{"formula": "kyanite (Al2SiO5)", "sg": "P-1", "case": "+2% biaxial strain in the (001) plane", "xc": "rigid-ion Morse (force field)", "volume [Å³ per atom]": 9.3, "experiment": "unstrained Al2SiO5 (P-1): volume = 9.19 Å³/atom (diffraction)"}
{"formula": "NpSn3", "sg": "P4/mmm", "xc": "HSE06", "density of states within about 0.4 eV of the Fermi level [states/eV per atom]": 0.431, "largest spin moment on one atom [μB]": 3.866, "experiment": "NpSn3 (AuCu3 type, Pm-3m): ordered moment = 0.29 μB (for Np, from Mössbauer effect, not neutrons)"}
{"formula": "MgTa₅O₁₂", "sg": "C2", "xc": "MACE-MPA-0 (machine-learned potential)", "remark": "doubtful: it relaxed to a cell whose proportions differ from the given one's by over 8%", "volume [Å³ per atom]": 13.8}
{"formula": "BaSb₄O₆", "sg": "P4/mmm", "xc": "r2SCAN+rVV10", "refractive index at 193 nm": 1.868, "extinction coefficient at 193 nm": 1.677}
{"formula": "Nb3Zn2", "sg": "I4/mmm", "xc": "SOGGA", "calculated band gap [eV]": 0.00}
{"formula": "perovskite-type ScRh₃B", "xc": "PBEsol", "volume [Å³ per atom]": 13.5, "experiment": "volume = 13.56 Å³/atom (diffraction)"}
{"formula": "Mn2AlB2 MAB phase", "sg": "Cmmm", "case": "+2.4% biaxial strain in the (001) plane", "xc": "r2SCAN", "volume [Å³ per atom]": 9.3, "experiment": "unstrained Mn2AlB2 (Cmmm): volume = 9.35 Å³/atom (diffraction)"}
{"formula": "Ba₃Ag₃AuIn₂", "sg": "Cm", "case": "(100) biaxial strain, ε = +1%", "xc": "PET-OMat-S (machine-learned potential)", "volume [Å³ per atom]": 31.4}